{"compound": "ZrWS3Se", "space_group": "No. 156", "system": "-1.2% (0001) biaxial strain", "method": "PBE+D3(BJ)", "theoretical band gap [eV]": 0.00}
{"compound": "Cd4SeS3", "space_group": "No. 215", "method": "HSE06@PBE", "theoretical band gap [eV]": 1.82}
{"compound": "monoclinic zirconium oxide", "system": "-3% (001) biaxial strain", "expt.": "unstrained ZrO2 (P21/c): band gap = 5.5 eV", "method": "DFT (LDA)", "theoretical band gap [eV]": 3.78}
{"compound": "TlScF4", "space_group": "P4/mmm", "method": "PBE0", "theoretical band gap [eV]": 6.60}